1. BaV₂PdO₈ (P3̄): PBEsol hole mass (harmonic mean over directions) 2.375 m_e, shear modulus (Hill average) 31.04 GPa, Young's modulus (Hill average) 73.93 GPa, elastic constant C11 70.34 GPa, elastic constant C12 9.43 GPa
2. BaNi₂P₂ (I4/mmm), (001)-plane biaxial strain: +3.6%: CHGNet 0.3.0 (machine-learned potential) (remark: without LO-TO splitting) top optical phonon 223 cm-1
3. RuRhAu₂ (F222): PET-OMat-S (machine-learned potential) highest zone-centre vibration of the computed cell 200.0 cm⁻¹, energy of mixing from RhAu and RuAu in the I41/amd structure 11.97 meV/atom
4. KZrF₅ (Immm): SevenNet-0 (machine-learned potential) volume 21 Å³/atom; vs observed: KZrF5 (P-1): volume = 13.64 Å³/atom (293 K, diffraction)
5. SrBi2Ga2O7 (R32): HSE06+BSE binding energy of the lowest direct exciton 0.736 eV, energy of the lowest bright exciton 3.763 eV, refractive index at 589 nm with excitons 2.107
6. Li₂AcBSe₄ (I4̄2m): r2SCAN density 5.382 g/cm³, mean distance to the nearest neighbour 2.348 Å, lattice constant a 6.698 Å, lattice constant c 7.808 Å, mean distance from Se to its nearest neighbour 2.081 Å
7. ordered In₀.₂Ga₀.₄Al₀.₄Sb (Cm): PET-OMat-S (machine-learned potential) bulk modulus 43 GPa
8. BaCdPt₂Al (I4̄m2), lattice fixed to that of BaCdPt₂In: r2SCAN (remark: without LO-TO splitting) top optical phonon 190 cm-1
9. CaGeN (P4/nmm), +2% uniaxial strain along [001]: r2SCAN density of states within about 0.2 eV of the Fermi level 0.166 states/eV per atom, energy relative to the unstrained cell 5.108 meV/atom, uniaxial stress, positive in tension 4.979 GPa
10. ordered Hf₀.₅Ti₀.₅C (Pmmn): r2SCAN electron-phonon coupling constant λ 0.224, electrons' mean free path at 300 K 18.84 nm
11. AgHg₂InSe₄ (I4̄2m), (001)-plane biaxial strain: -1%: SCAN+rVV10 volume 28 Å³/atom
12. BeCdHg₃Te₅ (P1): PET-OMat-S (machine-learned potential) volume 33 Å³/atom
13. sodium hydrogen selenide (NaHSe) (P2₁/m): AM05 transverse speed of sound in a polycrystal 1.619 km/s, elastic Debye temperature 199.7 K
14. Sc₃CoIn₂ (P4/mmm), (110)-plane biaxial strain: +2.4%: LDA volume 19 Å³/atom
15. ordered In₀.₆Al₀.₄P₀.₄As₀.₆ (R3m), (0001)-plane biaxial strain: +0.5%: r2SCAN energy relative to the unstrained cell 0.568 meV/atom, mean in-plane stress, positive in tension 0.719 GPa
16. Ta₂WB₆ (R3̄m): PET-OMat-S (machine-learned potential) (remark: without LO-TO splitting) top optical phonon 819 cm-1
17. Sr₂ZnNBi (P2₁/m): r2SCAN+D3(BJ) (remark: doubtful: it includes the strain energy of another functional's geometry) energy of formation -0.9 eV/atom
18. RbTaOIBr3 (P1): DD-RSH-CAM computed band gap 3.1 eV
19. ordered Mg₀.₆Zn₀.₄O (R3̄m), (0001)-plane biaxial strain: -0.8%: PBEsol lowest optical phonon at the zone centre (negative if imaginary) 92.89 cm⁻¹, mean lattice thermal conductivity at 300 K 10.72 W/(m K), lattice thermal conductivity across the c axis at 300 K 12.55 W/(m K), lattice thermal conductivity along the c axis at 300 K 7.049 W/(m K), mean lattice thermal conductivity at 300 K with a single isotope of each element 11.02 W/(m K)
20. KRbLaBiSe₄ (P2/m): PBEsol shear modulus (Hill average) 19.40 GPa, Young's modulus (Hill average) 49.09 GPa, highest zone-centre vibration of the computed cell 166.1 cm⁻¹, energy of mixing from Rb2LaBiSe4 and K2LaBiSe4 in the P2/m structure 5.471 meV/atom, Poisson's ratio (Hill average) 0.265, longitudinal speed of sound in a polycrystal 3.419 km/s
21. Li4TiSnO6 (C2/m): SevenNet-0 (machine-learned potential) shear modulus (Hill average) 38.98 GPa, Young's modulus (Hill average) 104.5 GPa, highest zone-centre vibration of the computed cell 640.9 cm⁻¹, Poisson's ratio (Hill average) 0.340, longitudinal speed of sound in a polycrystal 6.389 km/s, transverse speed of sound in a polycrystal 3.144 km/s
22. NaGaAs (C2/m), (001)-plane biaxial strain: -1%: r2SCAN energy relative to the unstrained cell 1.146 meV/atom, mean in-plane stress, positive in tension -0.807 GPa
23. Pt₃Ge (I4/mcm): r2SCAN density of states within about 0.4 eV of the Fermi level 0.356 states/eV per atom
24. ordered BeTe₀.₇₅Se₀.₂₅ (Amm2): PET-OMAD-S (machine-learned potential) energy of formation -0.4 eV/atom
25. MgPb₃Sn₂Se₆ (P3m1): HISS volume 27 Å³/atom
26. MnPt₂ (Immm): r2SCAN (remark: not the ground state) density of states within about 0.2 eV of the Fermi level 0.928 states/eV per atom, mean Fermi velocity 3.802 10⁵ m/s, spin polarisation near the Fermi level 25.83 %, largest spin moment on one atom 4.079 μB
27. lead sesquioxide (Pb₂O₃) (P2₁/c), at p = 12 GPa: r2SCAN volume 14 Å³/atom; vs observed: Pb2O3 (P21/c) at ambient pressure: volume = 15.28 Å³/atom (diffraction)
28. Ta₂Co (I4/mcm): r2SCAN lattice constant a 6.080 Å, lattice constant c 4.965 Å, density 15.23 g/cm³, mean distance to the nearest neighbour 2.559 Å; vs observed: a = 6.116, c = 4.969 Å (diffraction)
29. L10 CoPd: r2SCAN lowest optical phonon at the zone centre (negative if imaginary) 160.1 cm⁻¹
30. ordered Mg₀.₇₅Zn₀.₂₅O (Cmmm), (001)-plane biaxial strain: +3.6%: HSE06 computed band gap 4.6 eV
31. BaWS₄ (I4₁/a): SevenNet-0+D3(BJ) (machine-learned potential) volume 27 Å³/atom
32. ordered Zr₀.₅Ti₂.₅GaN (Amm2): PBEsol elastic Debye temperature 586.9 K